Compound; Symmetry; System; Theory; Remark; Result; lab value
cadmium diarsenide (CdAs2); I4122; +1% (001) biaxial strain; GGA-PBEsol; -; "a-axis lattice constant 8.023 Å; c 4.625 Å; volumetric mass density 5.851 g/cm3; mean nearest-neighbour distance 2.533 Å; minimum first-shell coordination distance d_min of Cd 2.694 Å; distance from cadmium to the furthest atom in its first coordination sphere 2.694 Å"; "unstrained CdAs2 (I4122): a = 7.95, c = 4.67 Å (powder, X-ray diffraction); unstrained CdAs2 (tetragonal, I4122): density = 5.8 g/cm³"
Al2Co3Ni3; P-6m2; -; SevenNet-l3i5 (machine-learned potential); -; enthalpy of formation -0.3 eV per atom; -
Cd5S6Zn; Cm; -; PBE0@PBE; -; calculated E_gap 2.9 eV; -
NbReV2Zr2; C2/m; -1.5% (010) biaxial strain; GGA-PBEsol; -; "distance from rhenium to the furthest atom in its first coordination sphere 2.587 Å; out-of-plane strain normal to (010) 1.788 %"; -
BN3ScY; C2/m; -; PET-MAD-S 1.6 (machine-learned potential); -; V/N 11 Å3/atom; -
In4P3Sb; P-43m; +3% (001) biaxial strain; PET-OMAD-S (machine-learned potential); -; "strain energy per atom 10.53 meV atom⁻¹; ⟨σ_∥⟩ (tension positive) 1.956 GPa"; -
Mg2SSe; P4/mmm; +0.75% uniaxial strain along [110]; GGA-PBE; -; V/N 20 Å3/atom; -
O4SiSn; Cmmm; external pressure of 2 GPa; rigid-ion Morse (force field); -; V/N 10 Å3/atom; -
B2 CoFe; -; -3% (001) biaxial strain; EAM (force field); -; "strain energy per atom 7.772 meV atom⁻¹; ⟨σ_∥⟩ (tension positive) -3.416 GPa"; -
InN2Sc; P4/mmm; -; WC; doubtful: it includes the strain energy of another functional's geometry; configurational energy (Cm ordering taken as zero) 17.34 meV atom⁻¹; -
Bi2SeTe2; -; atomically thin sheet; PET-MAD-S 1.6 (machine-learned potential); without LO-TO splitting; highest optical phonon frequency at Γ 169 cm⁻¹; -
PtSSe; -; atomically thin sheet, +1% in-plane biaxial strain; LDA; -; "strain energy per atom 2.218 meV atom⁻¹; mean normal membrane stress (tension positive) 1.029 N/m"; -
nantokite (copper(I) chloride); -; -; GGA-PBE; -; V/N 20 Å3/atom; volume = 19.90 Å³/atom (diffraction)
wurtzite cadmium selenide; P63mc; -; LDA; -; hole conductivity effective mass (directional harmonic mean) 0.159 m_e; hole mass = 0.63 m_e (wurtzite, density-of-states, valence band v1)
O3RuTi; R3c; -; GLLB-SC; -; calculated smallest direct gap 1.241 eV; -
MoSn2; P6222; +1.6% (0001) biaxial strain; GGA-PBE; -; "strain energy per atom 6.739 meV atom⁻¹; ⟨σ_∥⟩ (tension positive) 3.275 GPa"; -